DFT-LDA run on pyrite-type SnO2 finished: average volume per atom = 10.9 Å3/atom; vs expt.: SnO2 (P42/mnm): volume = 11.92 Å³/atom (diffraction)
SevenNet-l3i5 (machine-learned potential) run on Rb2Ag2ThO4 in C2/m finished: average volume per atom = 20.3 Å3/atom